Simulation summary

Zr4NiSi (space group I422); MACE-MPA-0 (machine-learned potential) (remark: without LO-TO splitting); highest phonon wavenumber at q = 0 (without LO–TO splitting): 212 1/cm
Pd3Se2 (space group R32), at 10 GPa; rSCAN; density of states within about 0.2 eV of the Fermi energy: 0.332 states/eV per atom
SrPdO3 (space group C2/m); r2SCAN+D3(BJ)-ATM (remark: doubtful); electron effective mass m*: 1.40 m₀
TiGeO4 (space group I-4m2); GGA-PBEsol; maximum phonon frequency at Γ (simulation cell): 809.9 1/cm; mixing enthalpy with respect to I41/amd TiO2 and I41/amd GeO2: 10.16 meV/atom
Li4TiSnO6 (space group C2/m); r2SCAN+D3(BJ)-ATM; orientationally averaged electronic relative permittivity εr,∞: 3.930; long-wavelength index of refraction (isotropic average): 1.982
KLi2CuO2 (space group I4/mmm); SOGGA; lowest zone-center optical phonon frequency (negative if imaginary): -48.52 1/cm
BaYZn4 (space group C2/m); HSE; cell volume per atom: 24.5 Å³/atom
potassium tantalate (KTaO3) (space group Pm-3m), started as Pm-3m; RPA@r2SCAN (remark: doubtful: it includes the strain energy of another functional's geometry); heat of formation: -2.88 eV/atom; vs lab value: formation enthalpy -1408 kJ/mol, or -2.919 eV/atom (perovskite, powder, calorimetry)
MgZr (space group P4/nmm); SCAN+rVV10; density of states within about 0.2 eV of the Fermi energy: 0.601 states/eV per atom; ⟨vF⟩: 4.450 10⁵ m/s
AgCr2BiCl8 (space group I422); GGA-PBEsol (remark: not the ground state); cell volume per atom: 22.6 Å³/atom
LiZrPdIn (space group F-43m); PET-OMAD-S (machine-learned potential); modulus of rigidity (Hill average): 49.26 GPa; Hill-averaged Young's modulus: 128.2 GPa; stiffness matrix element C11: 143.7 GPa; stiffness matrix element C12: 89.23 GPa; stiffness matrix element C44: 73.21 GPa; isotropic Poisson ratio (VRH): 0.301
Mg2Sc3Cu (space group P4/mmm); GGA-PBEsol (remark: without LO-TO splitting); highest phonon wavenumber at q = 0 (without LO–TO splitting): 259 1/cm